First-principles data

Within DFT-HSE06, TiNb4 [C2/m] (+0.8% uniaxial strain along [100]) is found to have a V/N of 18 A^3/atom. CdSnO3 [R-3c, rhombohedral] was studied in PBEsol+D3(BJ) (remark: doubtful: it includes the strain energy of another functional's geometry), where its enthalpy of formation equals -1.5 eV per atom. Cs2MnF4 [I4/mmm, tetragonal] was studied in DFT-r2SCAN, where its elastic stiffness coefficient c44 equals 9.00 GPa, its max. atomic spin moment ms equals 4.616 Bohr magnetons, its Poisson's ratio (Voigt–Reuss–Hill average) equals 0.324, its polycrystalline longitudinal elastic wave velocity vl equals 3.561 km s⁻¹, its shear sound speed (polycrystalline) equals 1.816 km s⁻¹ and its Debye temperature derived from elastic moduli equals 224.4 K. TiPdSi [Pnma, orthorhombic] was studied in DFT-PBEsol, where its bulk modulus K equals 182 GPa. Within DFT-HSE06, SrLaAgZn [Pm, monoclinic] (Pm ordering, 75% unlike pairs) (remark: doubtful: it includes the strain energy of another functional's geometry) is found to have a ΔE relative to the Amm2 configuration of -4.966 meV per atom. SrCdS2O8 [R-3, rhombohedral] was studied in DFT-HSE06, where its calculated band gap Eg equals 6.5 eV. Within DFT-r2SCAN, CdI2-type SiS2 (applied [0001]–[11-20] shear of +2.25%) (remark: doubtful) is found to have a me* of 0.39 mₑ. Within G0W0+BSE, CaBi2TiO6 [R3, rhombohedral] is found to have a median ħω of optical transitions of 6.029 eV. Within PET-OMat-S (machine-learned potential), Ni2Ag2Cu3Al3 [Cm, monoclinic] is found to have an enthalpy of formation of -0.1 eV per atom. Within DFT (LDA), B2 IrAl [Pm-3m] (+0.75% biaxial strain in the (111) plane) is found to have an E_strain of 2.167 meV per atom and a mean biaxial stress (tension positive) of 3.564 GPa. FeSnPb [Ima2] was studied in PBEsol+DMFT, where its maximum PM-phase persistent d-shell moment equals 1.607 Bohr magnetons, its largest instantaneous d-electron local moment equals 2.220 Bohr magnetons and its quasiparticle mass enhancement factor m*/mb equals 4.312. Within HSE12s+SOC, Zn2GaMg [Pmma, orthorhombic] is found to have a density of states N(E) averaged over approximately EF ± 0.2 eV of 0.272 states/eV per atom. Within HSEsol, Mg2LaBiO6 [R3, rhombohedral] (remark: doubtful) is found to have a hole effective mass mh* harmonically averaged over directions of 2.363 mₑ. Within rVV10, C14H8Hg2I4S6 [P-1, triclinic] (remark: doubtful) is found to have a hole effective mass mh* harmonically averaged over directions of 1.620 mₑ. Within DFT-PBEsol, Na2Hg2GeSn [P-6m2, hexagonal] is found to have a 589 nm reflectivity of 62.92 %, an index of refraction n for 589 nm light of 3.538, a k at 589 nm of 4.192, an index of refraction n for 193 nm light of 0.576 and a k at 193 nm of 1.634. Li2CdGeSe2Te2 [Fmm2, orthorhombic] was studied in SevenNet-0 (machine-learned potential) (remark: without LO-TO splitting), where its highest phonon wavenumber at q = 0 (without LO–TO splitting) equals 314 cm⁻¹. Within mBEEF, Mn2Ga2Si [P-3m1, trigonal] (antiferromagnetic order between adjacent (11-20) planes) is found to have a density of states N(E) averaged over approximately EF ± 0.4 eV of 0.557 states/eV per atom and a max. atomic spin moment ms of 2.615 Bohr magnetons. FeIrPtGa [F-43m, cubic] (in the unit cell of FeIrNiGa) was studied in optB88-vdW, where its density of states N(E) averaged over approximately EF ± 0.2 eV equals 1.020 states/eV per atom, its mean Fermi velocity ⟨vF⟩ equals 2.157 10⁵ m/s, its spin polarization near the Fermi level equals -76.93 % and its max. atomic spin moment ms equals 2.780 Bohr magnetons. Within DFT-HSE06, wolframite-type MgMoO4 is found to have a calculated direct band gap of 3.927 eV. Experiment gives MgMoO4 (C2/m) a band gap of 4.97 eV (single crystal, optical absorption edge). Within DFT-PBEsol, In3NAs2 [P3m1, trigonal] (P = 1 GPa) is found to have a V/N of 23 A^3/atom. TiAg2Al5 [I4/mmm] was studied in MACE-MPA-0 (machine-learned potential), where its minimum optical phonon frequency ω_min at the Γ point (imaginary modes negative) equals 80.16 cm⁻¹. CO2 [Pbcn] was studied in DFT (LDA) (remark: without LO-TO splitting), where its highest phonon wavenumber at q = 0 (without LO–TO splitting) equals 2474 cm⁻¹. In experiments on CO2 (alpha-CO2 (cubic), Pa-3), the highest zone-centre phonon is 2344 cm⁻¹ (film, 65 K, infrared transmission spectroscopy). Hg3PbTe4 [P-43m, cubic] was studied in DFT-r2SCAN, where its Hill shear modulus equals 3.23 GPa, its aggregate Young's modulus Y (VRH) equals 9.41 GPa, its elastic stiffness coefficient c11 equals 41.73 GPa, its elastic stiffness coefficient c12 equals 31.84 GPa, its elastic stiffness coefficient c44 equals 2.41 GPa and its Poisson's ratio (Voigt–Reuss–Hill average) equals 0.455. MnCoSb3 [Cmmm] (on the lattice of MnCoBi3) was studied in PBEsol+DMFT, where its maximum PM-phase persistent d-shell moment equals 3.727 Bohr magnetons and its largest instantaneous d-electron local moment equals 3.836 Bohr magnetons. ZrPtSe2Te2 [Cm, monoclinic] was studied in r2SCAN+rVV10, where its V/N equals 26 A^3/atom. Within DFT-HSE06, Sc2Ta2BC2 [P1] is found to have a density of states N(E) averaged over approximately EF ± 0.4 eV of 0.258 states/eV per atom. MnBAsO [Pmc21] was studied in DFT (LDA), where its max. atomic spin moment ms equals 3.843 Bohr magnetons. Within rVV10, C4H6N2S2Pb [Pmmn, orthorhombic] is found to have a calculated direct band gap of 2.437 eV. Within DFT-HSE06, Sr6SiGeO2 [P4/mmm] (remark: doubtful: the gap is so narrow that the bands may be inverted) is found to have a hole effective mass mh* harmonically averaged over directions of 0.063 mₑ. Nb2CoSi3 [Cmmm, orthorhombic] was studied in DFT-r2SCAN, where its D_calc equals 6.517 g/cm3, its mean nearest-neighbour distance equals 2.567 angstrom, its unit cell dimension a equals 3.638 angstrom, its b-axis lattice constant equals 12.78 angstrom, its c-axis lattice parameter equals 3.607 angstrom and its mean distance d_avg of the 12 nearest atoms from the Si site equals 2.720 angstrom. Within TASK, GaAl7P2As6 [Pm, monoclinic] (+1% (100) biaxial strain) is found to have a me* of 0.37 mₑ. BaCuTe2 [P4/nmm] (+1% biaxial strain in the (001) plane) was studied in DFT-HSE06, where its density of states N(E) averaged over approximately EF ± 0.2 eV equals 0.190 states/eV per atom.